{"compound": "LiH4WNS4", "space_group": "#82", "method": "DFT-LDA", "E_f [eV atom⁻¹]": -0.67}
{"compound": "CuCd2MgO4", "space_group": "#160", "method": "r²SCAN", "mean atomic volume [Å³/atom]": 13.8}
{"compound": "P", "space_group": "#38", "method": "r2SCAN+D4", "theoretical smallest direct gap [eV]": 1.338, "experiment": "P (black phosphorus (orthorhombic), Cmce): band gap = 0.33 eV (4.4 K, scanning tunneling spectroscopy)"}
{"compound": "Ga4InN5", "space_group": "#44", "method": "HSEsol", "theoretical smallest direct gap [eV]": 2.116, "experiment": "In0.20Ga0.80N (alloy, P63mc): band gap = 2.4 eV (film, 298 K, n-type, corrected for Fermi energy using interpolated electron mass, resonant Raman scattering)"}
{"compound": "Pd2Ti3Zr", "space_group": "#38", "method": "GGA-PBEsol", "bulk modulus K [GPa]": 148}
{"compound": "HgO", "space_group": "#154", "system": "+0.8% uniaxial deformation along [0001]", "method": "B3PW91", "theoretical smallest direct gap [eV]": 3.133}
{"compound": "IrCdNaH6", "space_group": "#216", "system": "7.5 GPa", "method": "GGA-PBEsol", "remark": "without LO-TO splitting", "highest phonon wavenumber at q = 0 (without LO–TO splitting) [cm⁻¹]": 2123}
{"compound": "ZnCuY2As2O2", "space_group": "#115", "system": "+1.6% (110) biaxial strain", "method": "HSE", "softest optical mode frequency at q = 0 (negative if unstable) [cm⁻¹]": 45.36}
{"compound": "Al2GaAg2", "space_group": "#10", "method": "mBEEF", "E_f [eV atom⁻¹]": 0.03}
{"compound": "PbTlTeCl", "space_group": "#160", "method": "r²SCAN", "lattice parameter along the a axis [Å]": 4.521, "c-axis length [Å]": 23.49, "crystal density [g/cm3]": 6.883, "mean distance to the closest neighbouring atom [Å]": 3.192}
{"compound": "Ag2YMgSi2", "space_group": "#164", "method": "MS-PBEl", "mean density of states in a window of roughly ±0.2 eV centred on E_F [states/eV per atom]": 0.319}
{"compound": "Al2GaIn2P5", "space_group": "#119", "method": "TPSSh", "theoretical VBM–CBM gap [eV]": 2.14}
{"compound": "PdTiGe", "space_group": "#62", "method": "r²SCAN", "mean atomic volume [Å³/atom]": 15.5, "experiment": "PdTiGe (P-62m): volume = 15.52 Å³/atom (293 K, diffraction)"}
{"compound": "InZrAg", "space_group": "P63/mmc", "method": "WC", "mean density of states in a window of roughly ±0.2 eV centred on E_F [states/eV per atom]": 0.774}
{"compound": "YOF", "space_group": "#14", "method": "r²SCAN", "softest optical mode frequency at q = 0 (negative if unstable) [cm⁻¹]": 61.89, "one-third of the trace of the high-frequency dielectric tensor": 3.068, "long-wavelength refractive index n_∞ averaged over polarisation directions": 1.752, "experiment": "YOF (orthorhombic): refractive index = 1.76 (at 589 nm)"}
{"compound": "Y2TeSeF2", "space_group": "#12", "system": "+1% (010) biaxial strain", "method": "DD-RSH-CAM", "theoretical smallest direct gap [eV]": 1.942}
{"compound": "GaMg2PN4", "space_group": "#31", "system": "+0.8% (001) biaxial strain", "method": "HSE", "theoretical VBM–CBM gap [eV]": 3.95}
{"compound": "PdZn4La", "space_group": "#216", "method": "GGA-PBEsol", "mean atomic volume [Å³/atom]": 17.1}
{"compound": "4H-SnS2", "method": "r2SCAN+D3(BJ)", "theoretical smallest direct gap [eV]": 1.885, "experiment": "SnS2 (P-3m1): smallest direct gap = 2.88 eV (optical measurement)"}
{"compound": "Al4N3P", "space_group": "#215", "system": "+0.75% (001) biaxial strain", "method": "MS0", "theoretical VBM–CBM gap [eV]": 0.00}
{"compound": "PdSr3Ba", "space_group": "#107", "method": "r²SCAN", "lattice parameter along the a axis [Å]": 6.147, "c-axis length [Å]": 12.69, "crystal density [g/cm3]": 3.510, "mean distance to the closest neighbouring atom [Å]": 3.042}
{"compound": "CuRuNb2", "space_group": "#225", "method": "PET-OMat-S (machine-learned potential)", "remark": "doubtful: the cell is unstable against strain in DFT", "elastic stiffness coefficient c11 [GPa]": 136.2, "elastic stiffness coefficient c12 [GPa]": 199.9, "elastic stiffness coefficient c44 [GPa]": 20.65}
{"compound": "NiLaCa", "space_group": "#63", "method": "r²SCAN", "lattice parameter along the a axis [Å]": 3.905, "b-axis length [Å]": 22.10, "c-axis length [Å]": 4.101, "crystal density [g/cm3]": 4.461, "mean distance to the closest neighbouring atom [Å]": 2.966}
{"compound": "Li2AcAlSe3S", "space_group": "Cm", "method": "PET-OMat-S+D3(BJ) (machine-learned potential)", "bulk modulus K [GPa]": 55}